DFT results

* TiPdSi2 [P21/m], external pressure of 6 GPa: GGA-PBEsol density of states within about 0.2 eV of the Fermi energy 0.326 states/eV per atom
* Pb2BiTaO6 [Amm2]: r²SCAN a 8.053 Å, b-axis lattice constant 6.396 Å, lattice parameter c 6.548 Å, theoretical density 8.866 g cm⁻³, avg. NN distance r_NN 2.067 Å
* CsFeGe3O8 [C2]: PBE+U V/N 18 Å3/atom
* EuLaB12 [P4/mmm]: PBE+U a 4.165 Å, lattice parameter c 8.335 Å
* ordered CuCl0.5I0.5 [P3m1]: GGA-PBEsol hole effective mass (harmonic mean over directions) 0.443 m_e
* ordered GeSe0.5Te0.5 [Cm], +2% isotropic strain within the (010) plane: r²SCAN computed minimum direct band gap 0.904 eV
* yellow thallium(I) iodide: rev-vdW-DF2 computed electronic band gap 2.0 eV; vs lab value: band gap = 2.8 eV
* TiSn3S4Se4 [Cm]: r²SCAN V/N 25 Å3/atom
* ordered In0.75Ga0.25As [P-43m], cell parameters taken from In3GaSb4: LDA (remark: doubtful; without LO-TO splitting) highest optical phonon frequency at Γ 159 cm-1
* CsCu2Br3 [Cmcm], +1% uniaxial strain along [010], other dimensions held: GGA-PBEsol electron effective mass m* 0.31 m_e
* cesium lithium chromate (CsLiCrO4) [F-43m], -1.5% isotropic strain within the (111) plane: GGA-PBE V/N 20 Å3/atom
* SrCd2Si2 [P-3m1], on the lattice of SrAl2Si2: PBE+D3 density of states within about 0.2 eV of the Fermi energy 0.574 states/eV per atom
* IrPdGeSi [Pm], +1.2% biaxial strain in the (100) plane: MACE-MPA-0 (machine-learned potential) V/N 16 Å3/atom
* ordered Sr0.5Ca0.5CuO2 [I4/mmm], +0.5% isotropic strain within the (001) plane: GGA-PBE (remark: doubtful) out-of-plane strain ε_⊥ for the (001) orientation -0.206 %
* Cu2OSe [P-4m2], -1.6% biaxial strain in the (001) plane: GGA-PBE V/N 15 Å3/atom
* TaNbO5 [Cm], +6.75% shear, axes [100] and [010]: PBE0@PBE computed electronic band gap 4.8 eV
* Li3Ge [Fm-3m], cell parameters taken from Li3Pb: GGA-PBEsol (remark: doubtful) VRH Poisson's ratio 0.127
* stannous oxide (SnO) [Cmce], Cmc21 symmetry before relaxation: r²SCAN+D3(BJ) energy relative to the Cmce phase 0.000 meV per atom
* B2 RuAl [Pm-3m], +2.4% biaxial strain in the (001) plane: r²SCAN theoretical density 7.806 g cm⁻³, avg. NN distance r_NN 2.607 Å, minimum first-shell distance around Ru 2.607 Å, maximum first-shell bond length around ruthenium 2.607 Å, out-of-plane strain ε_⊥ for the (001) orientation -2.025 %; vs lab value: unstrained RuAl (B2, Pm-3m): density = 7.95 g/cm³
* ordered KTa0.5Nb0.5O3 [P4/mmm], external pressure of 15 GPa: HSE06@PBE computed minimum direct band gap 3.964 eV
* ordered Ag2Sb0.75As0.25 [P4mm]: SevenNet-l3i5 (machine-learned potential) (remark: without LO-TO splitting) highest optical phonon frequency at Γ 134 cm-1
* Al3B3N5P [Amm2]: r²SCAN formation energy per atom -0.4 eV per atom
* IrPb [Pm-3m]: PET-OMAD-S (machine-learned potential) formation energy per atom 0.6 eV per atom
* Hf3TiN4 [R-3m], +1% biaxial strain in the (0001) plane: GGA-PBE density of states within about 0.2 eV of the Fermi energy 0.319 states/eV per atom
* BiSbO3 [R-3]: WC (remark: doubtful: it includes the strain energy of another functional's geometry) formation energy per atom -1.2 eV per atom
* TiW [Pm-3m], -2.4% uniaxial strain along [111]: SevenNet-0 (machine-learned potential) E_strain 3.601 meV per atom, tension-positive uniaxial stress -2.989 GPa
* lithium orthothiophosphate (Li3PS4) [I-42m], +0.75% isotropic strain within the (110) plane: GGA-PBE (remark: doubtful) electron effective mass m* 1.12 m_e
* TiVO4 [Pmn21], +0.5% isotropic strain within the (001) plane: GGA-PBE density of states within about 0.4 eV of the Fermi energy 0.340 states/eV per atom, spin polarization P close to the Fermi level 95.24 %, maximum local spin moment 0.974 μ_B
* Pb2ZrSnO6 [Pm], cell parameters taken from Pb2ZrTiO6: HSE03 computed electronic band gap 3.2 eV
* calcite-type VBO3 [R-3c], spins alternating (0001) planes: GGA-PBE a 4.654 Å, lattice parameter c 14.73 Å, theoretical density 3.958 g cm⁻³, avg. NN distance r_NN 1.520 Å; vs lab value: VBO3 (R-3c): a = 4.573, c = 14.32 Å (diffraction)
* hexagonal sodium bismuthide [P63/mmc]: LDA (remark: doubtful) C44 8.26 GPa, VRH Poisson's ratio 0.259, v_L (polycrystal) 3.039 km s⁻¹, transverse elastic wave velocity in the polycrystal 1.733 km s⁻¹, elastic Debye temperature θ_D 186.8 K
* Li2RhAl [F-43m], uniaxially strained by +1.2% along [110]: r²SCAN V/N 13 Å3/atom; vs lab value: unstrained Li2RhAl (F-43m): volume = 13.57 Å³/atom (diffraction)